Computed values

Measurements on Ba3AlHO4 (Pnma) find a volume of 17.20 Å³/atom (293 K, diffraction). We ran r2SCAN+rVV10 on Ba3AlHO4 (No. 140) and found that its volume per atom is 16.4 Å3/atom.
We ran a learned potential, on a structure that the potential relaxed and DFT didn't on Li2SrBr4 (No. 12) and found that its equilibrium volume V_0 from ML force field relaxation only (no DFT relaxation) is 29.68 Å3/atom, its formation energy from a machine-learning potential on its own relaxed structure without DFT relaxation is -2.039 eV atom⁻¹ and its ML-potential decomposition energy (negative if stable, structure relaxed by the potential and not by DFT) is 42 meV atom⁻¹.
In the lab, CaRe2O8 (phase not stated) shows a density of 4.94 g/cm³. We ran DFT-r2SCAN on calcium perrhenate (CaRe2O8) (No. 82) and found that its calculated density is 5.50 g/cm3 and its E_coh per atom is 5.76 eV atom⁻¹.
When Ga2Al2Ge4TeSe3 (P2/m) is calculated with r2SCAN+rVV10, the calculated density is 4.67 g/cm3, the decomposition energy ΔE_d (compound minus competing phases) is 26 meV atom⁻¹ and the E_coh per atom is 3.83 eV atom⁻¹.
When CsRh4ZnGaAs2 (No. 123) is calculated with DFT-r2SCAN, the calculated density is 7.90 g/cm3, the E_coh per atom is 4.22 eV atom⁻¹ and the DOS at the Fermi level is 0.489 per eV per atom.
When SrTe (Fm-3m) is measured, the smallest direct gap is 3.6 eV (optical spectroscopy). When rock-salt strontium telluride (No. 225) is calculated with r2SCAN+rVV10, the calculated band-gap energy is 2.08 eV.
We ran r2SCAN+rVV10 on the (11-20) surface of γ-GaSe (R3m) and found that its specific surface energy is 0.84 J/m².
When Ca5Zn7Mo6O30 (P1) is calculated with DFT-r2SCAN, the calculated density is 4.65 g/cm3, the decomposition energy ΔE_d (compound minus competing phases) is 66 meV atom⁻¹ and the E_coh per atom is 5.22 eV atom⁻¹.
We ran DFT-r2SCAN on La2Te2O7 (No. 227) and found that its volume per atom is 15.2 Å3/atom.
We ran r2SCAN+rVV10 on Sn(OH)F3 (No. 11) and found that its net spin moment is 0.00 μB/atom.
We ran DFT-r2SCAN on GaV3O9 (No. 15) and found that its calculated density is 3.12 g/cm3, its decomposition energy ΔE_d (compound minus competing phases) is 5 meV atom⁻¹ and its E_coh per atom is 5.67 eV atom⁻¹.
When Ga4As2O9 (No. 55) is calculated with DFT-HSE06, the volume per atom is 12.4 Å3/atom.
When LuIn3O6 (P1) is calculated with DFT-r2SCAN, the modulus of rigidity is 64 GPa and the modulus of elasticity is 169 GPa.
We ran r2SCAN+rVV10 on Al17O21N3 (Cm) and found that its modulus of rigidity is 132 GPa and its modulus of elasticity is 331 GPa.
When double perovskite strontium yttrium tantalate is calculated with DFT-r2SCAN, the net spin moment is 0.00 μB/atom.
When BiCu15MgZn8Ge7S32 (No. 81) is calculated with r2SCANh, the volume per atom is 19.1 Å3/atom.